First-principles data

compound	symmetry	system	functional	volume [Å³ per atom]	measured
monoclinic La4Ti3O12	P2_1/c, #14	-	r²SCANh	13.1	La4Ti3O12 (R-3): volume = 12.33 Å³/atom (diffraction)
orthorhombic PdS2O7	Cmcm, #63	-	r²SCAN+rVV10	12.8	-
As23Te2S24Br23	P1	-	HSE06+D3	24.5	-
triclinic Ag15BiAl16Te8S24	P1, #1	-	r²SCANh	23.6	-
MgHg10TcSe4S8	P1	-	r²SCAN+rVV10	26.2	-
Ba4Cu5Ag	Amm2	-	r2SCAN	30.0	-
hexagonal Re4CN	P-6m2, #187	-	r2SCAN	11.5	-
tetragonal RbNi14Cu7Zn5Te2	P4mm, #99	-	r2SCAN	13.5	-
orthorhombic CuBe2AlTe4	Pmn2_1, #31	-	r²SCAN+rVV10	24.8	-
hexagonal FeCoP	P-62m, #189	-	r2SCAN	10.8	-
tetragonal La3Nb2N6	I4/mmm, #139	no spin	r2SCAN	15.2	La3Nb2N6 (I4/mmm): volume = 15.17 Å³/atom (155 K, diffraction)
orthorhombic CrSiTeO8	C222_1, #20	-	r²SCANh	15.9	-
monoclinic PdSn7Si16O48	P2, #3	-	r2SCAN	12.0	-
triclinic CuZn7Ge8N16	P1, #1	-	r2SCAN	11.3	-
monoclinic Sr9Y2Bi2Se9	C2/m, #12	-	r2SCAN	31.1	-
cubic Y3BiS6	Ia-3, #206	-	r2SCAN	26.2	-
monoclinic SrAg3Ru4O12	C2/m, #12	-	r2SCAN	13.7	-
cubic TiFeOsSi	F-43m, #216	-	r2SCAN	12.5	-
monoclinic ordered MoTe1.5Se0.5	Pm, #6	-	r²SCAN+rVV10	25.2	-
Li4PtAg4Sn3	P31m	-	r2SCAN	17.4	-
monoclinic Li3Ta8Ir8Al3Sn5	Cm, #8	-	r2SCAN	17.4	-
rhombohedral Ba2Pb4(OH)2S5	R-3m, #166	-	vdW-DF3-opt2	23.3	-
rhombohedral ThHfCN	R3m, #160	-	r2SCAN	14.9	-
cubic BaFeO3	Pm-3m, #221	-	r2SCAN	12.2	BaFeO3 (R3m): volume = 13.08 Å³/atom (293 K, diffraction)
Bi3Fe5O12	Ia-3d	-	r²SCAN+rVV10	12.4	-
LiCaZnSiC6	P3m1	-	r2SCAN	12.8	-
Nb5WOs2	R-3m	-	r2SCAN	16.5	-
orthorhombic CaAl2ON2	Cmc2_1, #36	-	HSE06	12.2	-
monoclinic LaYV2O6	P2_1/m, #11	-	r2SCAN	11.7	-
Ru2Ir3Pt2B5	P3m1	-	r²SCAN+rVV10	11.2	-
cubic ordered In0.75Al0.25Sb	P-43m, #215	-	r²SCAN+rVV10	33.2	-
orthorhombic ZrRh	Cmcm, #63	-	r2SCAN	18.0	ZrRh (Pm-3m): volume = 17.89 Å³/atom (diffraction)